PBEsol run on IrCu2Al3 [Cmmm] finished: formation energy = -0.47 eV per atom
PET-OMat-S (machine-learned potential) run on orthorhombic TiVGeSi₃ [C222] finished: formation energy = -0.44 eV per atom
PET-OMat-S (machine-learned potential) run on MnP-type CrP [Pnma] finished: formation energy = -0.56 eV per atom; vs experimental value: formation enthalpy -106.7 kJ/mol (298 K)
r2SCAN run on tetragonal Cs₂TeBr₅Cl [I4mm] (remark: doubtful: it includes the strain energy of another functional's geometry) finished: formation energy = -1.40 eV per atom
PBE run on cubic PdSbTe [P2₁3] (remark: doubtful: it includes the strain energy of another functional's geometry) finished: formation energy = -0.33 eV per atom
r2SCAN+rVV10 run on rhombohedral Pb₄SnSe₃Te₂ [R3m] (remark: doubtful: it includes the strain energy of another functional's geometry) finished: formation energy = -0.54 eV per atom
MACE-MPA-0 (machine-learned potential) run on zircon-type BNbO₄ finished: formation energy = -2.65 eV per atom
PBE run on rhombohedral Pd₄Te₅S₃ [R3] finished: formation energy = -0.22 eV per atom
PBEsol run on orthorhombic WMoSi₄ [Cmmm] finished: formation energy = -0.52 eV per atom
r2SCAN run on monoclinic Al₆Sb₂PAs₃ [Cm] (remark: doubtful: it includes the strain energy of another functional's geometry) finished: formation energy = -0.49 eV per atom
PET-MAD-S 1.6+D3(BJ) (machine-learned potential) run on TiSn4S10 [C2/m] finished: formation energy = -0.78 eV per atom
PBE+D3(BJ) run on HfSnSe4 [C2/m], sheet, 1 layer finished: formation energy = -0.70 eV per atom
PET-OMat-S (machine-learned potential) run on monoclinic Pd₂GeSi [P2₁/m] finished: formation energy = -0.49 eV per atom
PBEsol run on tetragonal TaPb₂SiGe₄ [P4̄2m] finished: formation energy = 0.49 eV per atom
AM05 run on hexagonal WMo₂C₃ [P6̄m2] (remark: doubtful: it includes the strain energy of another functional's geometry) finished: formation energy = -0.22 eV per atom
LDA run on rhombohedral SnSi₃ [R3m] (remark: doubtful: it includes the strain energy of another functional's geometry) finished: formation energy = 0.14 eV per atom
WC run on monoclinic CdMgZn₂S₃Se [Cm] finished: formation energy = -0.93 eV per atom
MACE-MPA-0 (machine-learned potential) run on LuYB8 [Pmc21] finished: formation energy = -0.58 eV per atom
r2SCAN+D3(BJ)-ATM+SOC run on W2MoS6 [Cm] (remark: doubtful: it includes the strain energy of another functional's geometry) finished: formation energy = -1.00 eV per atom
PET-OMat-S (machine-learned potential) run on orthorhombic Sr₄PdPb [Pmn2₁] finished: formation energy = -0.45 eV per atom
PBE run on orthorhombic NbVO₅ [Pmc2₁] finished: formation energy = -2.45 eV per atom
PBE run on monoclinic In₃Ga₃AsP₄Sb [Pm] finished: formation energy = -0.23 eV per atom
PBE+D3(BJ) run on monoclinic BiSb₃Se₂Te₄ [Cm] finished: formation energy = -0.18 eV per atom
PET-MAD-S 1.6 (machine-learned potential) run on K4HgP2 [R-3m] finished: formation energy = -0.50 eV per atom
SevenNet-0 (machine-learned potential) run on VW2Si6 [Fmmm] finished: formation energy = -0.44 eV per atom
LDA run on rhombohedral OsPt₄ [R3̄m] (remark: doubtful: it includes the strain energy of another functional's geometry) finished: formation energy = 0.04 eV per atom
TPSS run on monoclinic WMoO₆ [Pc] (remark: doubtful: it includes the strain energy of another functional's geometry) finished: formation energy = -1.98 eV per atom
MACE-MPA-0 (machine-learned potential) run on orthorhombic Au₂Hg₆S₃O [Pmm2] (remark: doubtful: it includes the strain energy of another functional's geometry) finished: formation energy = 0.00 eV per atom
PBE run on orthorhombic Mg₂SnO₄ [Pbam] (remark: doubtful: it includes the strain energy of another functional's geometry) finished: formation energy = -2.22 eV per atom
PBEsol run on cubic V₃Si finished: formation energy = -0.52 eV per atom; vs experimental value: formation enthalpy -186 kJ/mol, or -0.481 eV per atom
SevenNet-l3i5+D3(BJ) (machine-learned potential) run on orthorhombic HfO₂ [Pca2₁] finished: formation energy = -3.61 eV per atom; vs experimental value: HfO2 (phase not stated): formation enthalpy -1140 kJ/mol, or -3.94 eV/atom (298 K)
r2SCAN run on monoclinic In₄Al₂P₃As₃ [Cm] finished: formation energy = -0.45 eV per atom